## YAB (yttrium aluminium borate) in R32, no. 155
r2SCAN results
volume: 9.0 Å³ per atom
experiment: volume = 9.02 Å³/atom (diffraction)

## KTaO(P2O7) in P21/c
r2SCAN results
bulk elastic modulus: 35 GPa

## tetragonal MnCuAl₂ in I4/mmm, no. 139
r2SCAN results
formation energy per atom: -0.22 eV/atom

## α-Ga2O3 in R-3c
r2SCAN+rVV10 results
elastic shear modulus: 106 GPa
elastic modulus (E): 277 GPa
experiment: Ga2O3 (R-3c): Young's modulus = 283.4 GPa (film, (0001) face, nanoindentation); Ga2O3 (β, C2/m): shear modulus = 88 GPa (298 K, Voigt average of measured single-crystal stiffnesses)